| formula | space group | case | method | remark | computed band gap [eV] | experiment |
|---|---|---|---|---|---|---|
| orthorhombic ScIn3AlN5 | Imm2, #44 | (100)-oriented surface, 5.1 Å thin film | PBEsol | doubtful: the cell's symmetry or starting geometry may have kept it from a lower structure | 0.0 | - |
| CoSnF6 | R-3 | (10-10) surface, 4.5 Å film | HSE12 | - | 2.5 | - |
| anticotunnite Li2O | - | (001)-oriented surface, 14.6 Å thin film | HSE06 | - | 3.9 | bulk Li2O (Fm-3m): band gap = 8.0 eV |
| orthorhombic CaPdAs2 | Cmcm, #63 | (001)-oriented surface, 9.3 Å thin film | BLYP | - | 0.0 | - |
| Cd4HgSeTe4 | I-4 | - | r²SCAN | - | 0.8 | - |
| tetragonal Nb2MoGa2 | P4/mbm, #127 | - | PBEsol | - | 0.0 | - |
| Nb5Mo4Co | P4/mmm | (110) surface, 6.8 Å film | PBEsol | - | 0.0 | - |
| tetragonal TaW4Mo4 | I4/mmm, #139 | - | r²SCAN | - | 0.0 | - |
| monoclinic ZrW2O8 | C2/c, #15 | - | LDA | - | 3.0 | ZrW2O8 (P213): band gap = 4.0 eV (powder) |
| tetragonal SrRuPF | P4/nmm, #129 | (100)-oriented surface, 6.0 Å thin film | HSE06 | - | 0.0 | - |
| Ga2BN2P | Imm2 | (100) surface, 4.8 Å film | HSE06 | - | 1.6 | - |
| Ti3VC2Sb2 | P3m1 | (11-20) surface, 6.4 Å film | r²SCAN | - | 0.0 | - |
| YbIr | - | (110)-oriented film, thickness of about 12 Å, with substitution of the outermost Ir by Pd | MS-B86bl | 4f levels left out | 0.0 | - |
| KRbMnF5 | Pmmm | - | HSE06 | - | 3.0 | - |
| monoclinic La3Al4Sn2 | C2/m, #12 | - | r²SCAN | - | 0.0 | - |
| monoclinic La5Pb2O12 | C2/m, #12 | - | HSE12 | - | 0.0 | - |
| monoclinic Ca2LaYAl4Si4 | C2/m, #12 | - | HISS | - | 0.0 | - |
| HfTaSe2Te2 | P2/m | sheet, 3 layers | HSEsol | - | 0.0 | - |
| monoclinic LaCaAu2Ga2 | C2/m, #12 | - | SOGGA | - | 0.0 | - |
| tetragonal Hf2MoRu | P4/mmm, #123 | (110)-oriented surface, 11.4 Å thin film | HSEsol | - | 0.0 | - |
| SrSO3 | P21/m | (010) surface, 10.5 Å film | HSE06@PBE | - | 5.4 | - |
| rhombohedral Au3In3Sn | R-3, #148 | (10-11)-oriented surface, 13.1 Å thin film | r2SCAN+SOC | - | 0.0 | - |
| tetragonal Nb3Al2 | P4/mbm, #127 | (100)-oriented surface, 13.9 Å thin film | HSE12s | - | 0.0 | - |
| MnNi5 | P-62m | - | HSE06 | - | 0.0 | - |